First-principles data

compound, symmetry, system, experiment, theory, remark, result
Zr3W2, I4/mmm, "ε_[001] = +1.6%, uniaxial", -, MACE-MPA-0 (machine-learned potential), -, mean atomic volume 20.1 A^3/atom
LuMoN3, Ama2, -, -, PET-OMAD-S (machine-learned potential), -, enthalpy of formation -0.80 eV atom⁻¹
CaMg2CdSe4, Fmmm, at the lattice parameters of CaMg2MnSe4, -, DFT-HSE06, -, computed band gap 2.07 eV
Au8In2Bi, P-1, -1.6% (100) biaxial strain, -, MACE-MPA-0 (machine-learned potential), doubtful, mean atomic volume 20.9 A^3/atom
CdInAlSe4, I-4, -, -, SevenNet-0 (machine-learned potential), -, B_0 24 GPa
strontium tin oxide (SrSnO3), Imma, "ε_[010] = +2.4%, uniaxial", "unstrained SrSnO3 (Pnma): band gap 3.9 eV (powder, 295 K, UV-Vis-NIR reflectance)", evGW0@r2SCAN, -, computed band gap 3.82 eV
FeAu3F7, Cmmm, -, -, DFT-PBEsol, -, mean atomic volume 16.7 A^3/atom
BaLaTi2O5, P4/mmm, -, -, SevenNet-l3i5 (machine-learned potential), -, mean atomic volume 13.7 A^3/atom
aluminium arsenide (AlAs), Cmcm, -, AlAs (F-43m): volume 22.67 Å³/atom (diffraction), DFT (LDA), doubtful, mean atomic volume 17.7 A^3/atom
Cs2LiCrF6, P-3m1, -, -, DFT-PBEsol, -, enthalpy of formation -2.85 eV atom⁻¹
Mg2Hg2STe3, P3m1, -, -, MACE-MPA-0+D3(BJ) (machine-learned potential), -, mean atomic volume 32.0 A^3/atom
Zr4HfMoN6, C2/m, -, -, DFT-PBEsol, -, B_0 171 GPa
Y2CoNi4Ge3, P-4m2, -, -, PET-OMat-S (machine-learned potential), -, G_VRH 40.79 GPa; modulus of elasticity (Hill average) 110.3 GPa; elastic stiffness c11 171.6 GPa; elastic stiffness c12 77.99 GPa; elastic stiffness c13 115.4 GPa; elastic stiffness c33 174.7 GPa
Co3CuN, Pm-3m, -, -, DFT-PBEsol, -, B_0 233 GPa
BaSe, P63/mmc, -, "BaSe (rock-salt, Fm-3m): bulk modulus 36 GPa", DFT-r2SCAN, -, B_0 37 GPa
1T-molybdenum(IV) selenide, -, -, -, rev-vdW-DF2, -, DOS near E_F (about ±0.2 eV) 0.406 states/eV per atom; average v_F 3.691 10⁵ m/s
CsErCdTe3, Cmcm, "+1.5% uniaxial strain along [001], other dimensions held", -, DFT-HSE06, -, maximum local spin moment 3.004 μ_B
CoNi12Li3, P4/mmm, -, -, PET-OMat-S (machine-learned potential), -, G_VRH 68.18 GPa; modulus of elasticity (Hill average) 177.3 GPa; elastic stiffness c11 195.0 GPa; elastic stiffness c12 124.9 GPa; elastic stiffness c13 126.0 GPa; elastic stiffness c33 186.8 GPa
AuInSn, R3m, -, -, DFT-PBEsol, doubtful, average v_F 10.51 10⁵ m/s
Rh3NiGa2, P-3m1, -2% uniaxial strain along [1-100], -, DFT-PBEsol, -, DOS near E_F (about ±0.2 eV) 0.906 states/eV per atom; electron spin polarization in an energy window around E_F -23.87 %; maximum local spin moment 0.494 μ_B; strain energy E_s 3.315 meV/atom; tension-positive uniaxial stress -4.233 GPa
Zr2Ti3Ge4, P21/c, -, -, DFT-r2SCAN, -, unit-cell parameter a 6.949 angstrom; b-axis length 6.934 angstrom; c lattice constant 6.778 angstrom; D_calc 6.665 g/cm3; average nearest-neighbor distance 2.599 angstrom; cell angle beta (conventional cell) 109.8 °
Fe3Co, P2/m, -, Fe3Co (phase not stated): saturation moment per atom 2.5 μB (approximate peak value of Fe-Co alloys near this composition), DFT-PBEsol, -, net magnetization 2.29 μ_B/atom
BaAgSeF, P4/nmm, -, -, vdW-DF3-opt1, -, elastic stiffness c33 64.72 GPa; elastic stiffness c44 32.69 GPa; ν_VRH 0.304; aggregate compressional wave velocity V_P 3.720 km/s; isotropic aggregate V_S 1.972 km/s; Debye temperature from elastic constants 235.5 K
Na4LiI5, R-3m, +1% (11-20) biaxial strain, -, BLYP, -, computed minimum direct band gap 3.923 eV
Pd6NiIn2, C2/m, -, -, DFT-PBEsol, -, computed band gap 0.00 eV
Cd4SSe2Te, P-4m2, "ε_[001] = +1%, uniaxial", -, DFT-r2SCAN, -, electron band mass 0.10 m₀
In3AlGaPAs4, C2, "-4.5% biaxial strain in the (100) plane, other dimensions held", -, DFT-HSE06, -, average nearest-neighbor distance 2.437 angstrom; d_min(In–first shell) 2.482 angstrom; maximum first-shell In–neighbour separation r_max 2.540 angstrom
Nb2V3Fe, R-3m, +1.6% (0001) biaxial strain, -, SevenNet-0 (machine-learned potential), -, strain energy E_s 4.799 meV/atom; direction-averaged in-plane stress σ_ip (positive for tension) 3.305 GPa
iron metagermanate (FeGeO3), Cmcm, -, -, DFT-PBEsol, -, computed band gap 0.00 eV
SnV2S5Te, P3m1, +1% (0001) biaxial strain, -, r2SCAN+D3(BJ), -, DOS near E_F (about ±0.2 eV) 0.155 states/eV per atom; electron spin polarization in an energy window around E_F 79.70 %; maximum local spin moment 1.296 μ_B; strain energy E_s 2.436 meV/atom; direction-averaged in-plane stress σ_ip (positive for tension) 1.873 GPa
CH4N2S, P21/c, at 4 GPa, -, rVV10, doubtful, electron band mass 1.42 m₀
CuPtNi2Al2, Amm2, -, -, PET-OMat-S (machine-learned potential), -, enthalpy of formation -0.52 eV atom⁻¹